SrMn2As2 (Pnma) / HSE06 fit to orders, Monte Carlo (remark: classical, and 337 K with the quantum factor) / T_N (HSE06, fit to magnetic configurations): 239 K [experimental value: SrMn2As2 (P-3m1): Néel temperature 120 K (by heat capacity, on a single crystal)]
Ti2RuO6 (P21/c, No. 14), transition: Néel / HSE06 fit to orders, Monte Carlo / T_N (HSE06, fit to magnetic configurations): 158 K
vanadium monoxide (Pmmn, No. 59), transition: Néel / HSE06 fit to orders, Monte Carlo / T_N (HSE06, fit to magnetic configurations): 790 K
MnTcO3 (R32, No. 155), transition: Néel / HSE06 fit to orders, Monte Carlo / T_N (HSE06, fit to magnetic configurations): 348 K
V3O4 (I41md, No. 109), transition: Néel / HSE06 fit to orders, Monte Carlo / T_N (HSE06, fit to magnetic configurations): 369 K
CuMn2O4 (P21/c), transition: Néel / HSE06 fit to orders, Monte Carlo / T_N (HSE06, fit to magnetic configurations): 93 K
YCu2O4 (C2/c), transition: Néel / HSE06 fit to orders, Monte Carlo (remark: from a doubtful fit) / T_N (HSE06, fit to magnetic configurations): 12 K
cobalt trifluoride (C2/c, No. 15) / HSE06 fit to orders, Monte Carlo (remark: classical, and 475 K with the quantum factor) / T_N (HSE06, fit to magnetic configurations): 317 K [experimental value: CoF3 (R-3c): Néel temperature 460 K (Mössbauer spectroscopy)]
nickel metaborate (C2/c, No. 15), transition: Néel / HSE06 fit to orders, Monte Carlo / T_N (HSE06, fit to magnetic configurations): 12 K
SrFe2O4 (P21, No. 4), couplings: orders-hse06, transition: Néel, kelvin: 300 / HSE06 fit to orders, Monte Carlo (remark: classical, and 971 K with the quantum factor) / T_N (HSE06, fit to magnetic configurations): 693 K
CuNi2O3 (C2/m, No. 12) / HSE06 fit to orders, Monte Carlo (remark: classical, and 571 K with the quantum factor) / T_N (HSE06, fit to magnetic configurations): 252 K